| formula | space group | case | theory | remark | result | expt. |
|---|---|---|---|---|---|---|
| gallium antimonide | - | (001) plane strained biaxially by +4.5%, remaining dimensions unchanged | PW91 | without LO-TO splitting | maximum zone-center phonon frequency (no LO-TO splitting) 190 cm⁻¹ | GaSb (F-43m): highest zone-centre phonon 226 cm⁻¹ (by Raman scattering, on a bulk sample) |
| CuAu-ordered AlGaAs2 | P-4m2 | - | GFN1-xTB (tight binding) | without LO-TO splitting | maximum zone-center phonon frequency (no LO-TO splitting) 328 cm⁻¹ | - |
| Gd₃Ni₈Sb₄ | #225 | - | PBE+U | - | atomic volume 17.0 Å³ per atom | - |
| SrScZnTaO₆ | #216 | - | MACE-MPA-0 (machine-learned potential) | - | wavenumber of the lowest-lying optical phonon at the Brillouin zone centre (negative if imaginary) -326.2 cm⁻¹ | - |
| ordered Sn₀.₂₅Si₁.₂₅Ge₀.₅C | #25 | - | PET-OMat-S (machine-learned potential) | - | atomic volume 14.5 Å³ per atom | - |
| ordered Mg₀.₅Zn₀.₅O | #8 | Cm ordering, 44% unlike pairs | TPSS | doubtful: it includes the strain energy of another functional's geometry | E − E(Cm order, 56% unlike pairs) 0.963 meV atom⁻¹ | - |
| alpha-domeykite (tricopper arsenide) | - | - | LDA | - | lattice parameter a 9.417 Å; ρ 8.450 g cm⁻³; mean NN distance 2.376 Å; shortest As nearest-neighbour distance 2.376 Å; longest center-to-vertex distance in the As coordination polyhedron 2.533 Å | a = 9.619 Å (diffraction), density 8 g/cm³ (cubic) |
| orthorhombic calcium titanate | - | under uniaxial strain of -0.5% in the [001] direction | PBEsol | - | E_strain 0.230 meV atom⁻¹; applied uniaxial stress (σ > 0 for tension) -1.197 GPa | - |
| cadmium silicon arsenide | #156 | at 1 GPa | LDA | - | lattice parameter a 3.988 Å; c-axis length 6.768 Å; ρ 5.172 g cm⁻³; mean NN distance 2.382 Å; shortest Cd nearest-neighbour distance 2.509 Å; longest center-to-vertex distance in the Cd coordination polyhedron 2.594 Å | CdSiAs2 (chalcopyrite, I-42d) at ambient pressure: density 5.12 g/cm³ (X-ray density, X-ray diffraction) |
| Hg₂CrO₄ | #139 | - | PBE | - | atomic volume 13.1 Å³ per atom | - |
| SnSi₂ | #139 | - | LAK | doubtful: it includes the strain energy of another functional's geometry | relative energy vs. the I4̄m2 polymorph 590.9 meV atom⁻¹ | - |
| ordered SnTe₁.₅S₀.₅ | #8 | (010)-plane biaxial strain: -1.5% | rev-vdW-DF2 | - | calculated VBM–CBM gap 0.00 eV | - |